Computed values

formula; space group; system; method; remark; computed minimum direct band gap [eV]; lab value
Ga4Se3S; P3m1; -; hybrid DFT (HSE06); -; 1.679; -
TaScO₄; No. 65; (100) in-plane biaxial strain of -1%; GW (G0W0@PBE); -; 4.122; -
CdAlInO₄; No. 160; constrained to the InAlZnO₄ lattice; hybrid DFT (HSE06); -; 2.974; -
Cd₃S₂Se; No. 156; at 3 GPa; vdW-DF; -; 0.806; -
YNaAsBr; No. 160; -; GW (G0W0@PBEsol); -; 3.012; -
Sb₃Se₄Br; No. 12; -; DFT-PBE; -; 0.768; -
AlGaAsSb; No. 25; -; HSE06+D3(BJ); doubtful: the step to a band edge, which was taken from another method's bands, may not hold here; 1.036; -
Sn₂ZrS₃Se₃; No. 8; -; hybrid DFT (HSE06); -; 1.439; -
SrPbAsBr; Pmm2; -; DFT (LDA); -; 0.953; -
SnMgO₂; No. 99; -; PBE0@PBE; -; 3.596; -
SnSi6Ge7; C2; +1% biaxial strain in the (100) plane, other dimensions held; HSE06@PBE; -; 1.348; -
GeTi₂O₆; No. 5; -; mBJ; -; 4.651; -
Ge₅Si; No. 156; -; hybrid DFT (HSE06); -; 1.005; -
GaInP₂; No. 156; (0001)-plane biaxial strain: +2.4%, cell clamped out of plane; GW (G0W0@LDA); -; 0.965; unstrained Ga0.5In0.5P (alloy, F-43m): band gap 1.98 eV
AlInP₂; No. 156; (112̄0) in-plane biaxial strain of +2%; PBE0@PBE; -; 2.670; In0.5Al0.5P (zincblende random alloy, F-43m): smallest direct gap 2.6 eV (film, low-temperature optical absorption)
Ge5SiN8; F-43m; -; HSE06@PBE; -; 3.038; -